Calculations on Al2GaP3 [Cc] (+3% biaxial strain in the (001) plane) with PBEsol yield an energy relative to the unstrained structure of 20.31 meV/atom and a mean in-plane normal stress in the tension-positive convention of 5.175 GPa. With HSE06@PBE, we obtain for orthorhombic ordered Zr0.5Hf0.5O2 [Pmmn] a theoretical minimum direct band gap of 6.306 eV. Experiment gives unstrained LaRu4P12 (Im-3) a = 8.06 Å (powder). Calculations on filled skutterudite LaRu4P12 ((111)-plane biaxial strain: -1.6%) with r²SCAN yield a unit cell dimension a of 8.019 Å, a crystallographic density D_x of 5.894 g/cm^3, a nearest-neighbor distance averaged over all atoms of 2.332 Å, a smallest first-neighbour distance of phosphorus of 2.266 Å, a longest P–neighbour distance in the first coordination sphere of 2.363 Å and an ε_⊥ (normal to the (111) plane) of 0.989 %. Calculations on hexagonal CoPd [P-6m2] with MACE-MPA-0 (machine-learned potential) yield a volume per atom of 13.4 Å3/atom.